First-principles data

## anatase TiO2 [I41/amd], +1% biaxial strain in the (001) plane
PET-OMat-S (machine-learned potential) results
volume per atom: 12 Å^3/atom
observed: unstrained TiO2 (I41/amd): volume 11.37 Å³/atom (298 K, diffraction)

## PdPtZnTe6 [P312]
MACE-MPA-0 (machine-learned potential) results
volume per atom: 26 Å^3/atom

## zinc molybdenum oxide (ZnMoO4) [C2/c, no. 15]
rVV10 results
volume per atom: 12 Å^3/atom
observed: ZnMoO4 (P-1): volume 14.27 Å³/atom (diffraction)

## La3Co7Pd2 intermetallic [R-3m, no. 166]
PET-OMat-S (machine-learned potential) results
volume per atom: 16 Å^3/atom